{"compound": "RbMnF4", "space_group": "P21/c", "method": "r2SCAN+U", "cell volume per atom [Å³/atom]": 15.3, "lab value": "volume = 15.33 Å³/atom (293 K, diffraction)"}